Simulation summary

WSeTe, two-dimensional (2D) nanosheet
functional: RPBE
calculated band gap: 1.1 eV

CoPt3Si8 in Cmmm, -1.5% uniaxial strain along [001]
functional: PBE
remark: doubtful
energy relative to the unstrained cell: 1.371 meV/atom

β′-TaRu, +2% equibiaxial strain in (001)
functional: LDA
volume: 15 Å³/atom
experiment: unstrained TaRu (P4/mmm): volume 15.96 Å³/atom (diffraction)

monoclinic ZrTaC$_2$ in P2/m, monoclinic
functional: LAK
calculated band gap: 0.0 eV

MgZnSe2 in R-3m, +2% uniaxial strain along [0001]
functional: PBEsol
volume: 20 Å³/atom

AuScO2 in P63/mmc
functional: PBEsol
remark: doubtful
mean distance to the nearest neighbour: 2.053 Å
shortest distance from O to its first shell of neighbours: 2.036 Å

tetragonal In$_5$GaAs$_6$ in P$\bar{4}$m2, tetragonal, pressure: 0.5 GPa
functional: r2SCAN
volume: 27 Å³/atom

rhombohedral ScGa$_2$AlO$_6$ in R3, rhombohedral
functional: PBEsol
density: 5.186 g/cm³
mean distance to the nearest neighbour: 1.924 Å
lattice constant a: 5.042 Å
lattice constant c: 13.41 Å
mean distance from the Ga site to its 6 nearest neighbours: 2.012 Å

trigonal HgZn$_3$S$_3$Se in P3m1, trigonal
functional: MACE-MPA-0 (machine-learned potential)
volume: 23 Å³/atom

tetragonal CuSiSb$_2$ in P4/mmm, tetragonal
functional: PBE
density of states within about 0.2 eV of the Fermi level: 0.489 states/eV per atom

trigonal Ga$_3$NPAs in P3m1, trigonal
functional: PBEsol
energy of formation: -0.2 eV/atom

wurtzite GaP in P6$_3$mc, hexagonal
functional: GW (G0W0 from LDA)
calculated smallest direct gap: 1.952 eV
experiment: GaP (P63mc): band gap 2.19 eV (nanostructure, film, 10 K, photoluminescence excitation)

Ag8S in F-43m
functional: PBEsol
energy of formation: 0.3 eV/atom

cubic CsSnBr$_3$, [110] axis strained uniaxially by +2%
functional: PBE
remark: without LO-TO splitting
top optical phonon: 44 cm-1

triclinic BaPb$_2$As$_2$O$_8$ in P1, triclinic, +2% biaxial (010) strain at constant perpendicular cell length
functional: PBE
calculated smallest direct gap: 3.369 eV

WMoS3Te in P3m1, +3% biaxial strain in the (0001) plane, other dimensions held
functional: PBE+D3(BJ)
energy relative to the unstrained cell: 24.29 meV/atom
mean in-plane stress, positive in tension: 6.596 GPa

orthorhombic Ti$_3$VO$_8$ in C222, orthorhombic, [100] axis strained by -3%, remaining dimensions unchanged
functional: PET-OMat-S (machine-learned potential)
energy relative to the unstrained cell: 9.575 meV/atom
uniaxial stress, positive in tension: -8.955 GPa

K3As5O9 in P31m
functional: r2SCAN
mean electron mass: 0.66 m_e

tetragonal perovskite SrHfO$_3$, -0.8% equibiaxial strain in (001)
functional: GLLB-SC
calculated smallest direct gap: 7.220 eV
experiment: SrHfO3 (Pnma): band gap 6.1 eV (film, spectroscopic ellipsometry)

orthorhombic TlAlPAs in Pmn2$_1$, orthorhombic
functional: PBEsol
lowest optical phonon at the zone centre (negative if imaginary): 17.90 cm⁻¹

Sn$_2$CrWTe$_6$, two-dimensional (2D) nanosheet
functional: PBEsol
density of states within about 0.2 eV of the Fermi level: 0.730 states/eV per atom
spin polarisation near the Fermi level: -19.17 %
largest spin moment on one atom: 2.925 μB

monoclinic ZrCl$_4$ in P2/c, monoclinic
functional: PBE+D3(BJ)
volume: 27 Å³/atom
experiment: volume 27.82 Å³/atom (diffraction)

rhombohedral YInO$_3$ in R32, rhombohedral
functional: AM05
energy of formation: -2.5 eV/atom

rhombohedral InB$_5$N$_6$ in R32, rhombohedral
functional: PBE+D3(BJ)
density: 3.510 g/cm³
mean distance to the nearest neighbour: 1.517 Å
lattice constant a: 4.648 Å
lattice constant c: 19.19 Å
mean distance from the In site to its 3 nearest neighbours: 1.937 Å

Co7PtPd6 in P4/mmm, at 16 GPa
functional: PBE
density of states within about 0.4 eV of the Fermi level: 1.117 states/eV per atom
spin polarisation near the Fermi level: -67.15 %
largest spin moment on one atom: 1.819 μB

hexagonal Li$_2$SeO in P6$_3$mc, hexagonal
functional: PBEsol
density of states within about 0.2 eV of the Fermi level: 0.245 states/eV per atom

tetragonal Cd$_2$SeTe in P$\bar{4}$m2, tetragonal
functional: r2SCAN
calculated smallest direct gap: 0.915 eV

hexagonal ZnLa$_2$P$_2$Te in P$\bar{6}$m2, hexagonal
functional: PBE
volume: 34 Å³/atom

monoclinic PtCu$_4$Al$_5$ in C2/m, monoclinic
functional: PBE
density of states within about 0.2 eV of the Fermi level: 0.237 states/eV per atom

trigonal In$_6$PAs$_3$Sb$_2$ in P3m1, trigonal, +2.4% biaxial (0001) strain at constant perpendicular cell length
functional: PBEsol
density of states within about 0.4 eV of the Fermi level: 0.521 states/eV per atom

MoTe$_2$, two-dimensional (2D) nanosheet
functional: PBE
remark: doubtful
density of states within about 0.2 eV of the Fermi level: 0.194 states/eV per atom

BaSrTiPbO6 in F-43m
functional: MACE-MPA-0 (machine-learned potential)
remark: without LO-TO splitting
top optical phonon: 719 cm-1